| Crystal | Symmetry | experimental value | Method | Result |
|---|---|---|---|---|
| Cs2PtP2 | Cmcm | - | HSE06 | computed direct gap Eg^dir 1.71 eV |
| triclinic Bi2F7Rb | P1 | - | r2SCAN+rVV10 | computed direct gap Eg^dir 5.19 eV |
| Cs2TlInTe4 | I-42m | - | r2SCAN+rVV10 | computed direct gap Eg^dir 1.34 eV |
| cubic lithium borocarbide | F-43m | - | HSE06 | computed direct gap Eg^dir 4.99 eV; ρ 2.67 g/cm³; energy relative to competing phases 603 meV/atom |
| tetragonal Al2BeTe4 | I-4 | - | HSE06 | computed direct gap Eg^dir 2.46 eV |
| hexagonal EuF6LaRb | P-6 | - | r²SCAN | computed direct gap Eg^dir 0.60 eV |
| orthorhombic BaF11PPb2 | Cmmm | - | HSE06 | computed direct gap Eg^dir 6.48 eV |
| monoclinic mercury telluride | P2/c | HgTe (F-43m): band gap 0.0 eV (300 K) | HSE06 | computed direct gap Eg^dir 1.05 eV |
| rhombohedral strontium hexafluorosilicate | R-3m | - | HSE06 | computed direct gap Eg^dir 9.93 eV; ρ 4.00 g/cm³; energy relative to competing phases 9 meV/atom |
| orthorhombic Co2F6K | Pmn21 | - | r2SCAN+U | computed direct gap Eg^dir 2.14 eV |
| monoclinic CuH4Ni2O10P2 | P21/c | - | HSE06 | computed direct gap Eg^dir 4.27 eV |
| orthorhombic AsFe2KS2 | Cmcm | - | HSE06 | computed direct gap Eg^dir 1.52 eV |
| orthorhombic cesium iodate | Pmn21 | CsIO3 (R3m): band gap 4.2 eV (powder) | HSE06 | computed direct gap Eg^dir 4.23 eV |
| hexagonal LiNbSe2 | P63/mmc | - | HSEsol | computed direct gap Eg^dir 1.83 eV; ρ 6.13 g/cm³ |
| orthorhombic Au2BaS4Sn | C2221 | - | HSE06 | computed direct gap Eg^dir 1.81 eV |
| orthorhombic CsSScTe | Pnma | - | HSE06 | computed direct gap Eg^dir 1.85 eV |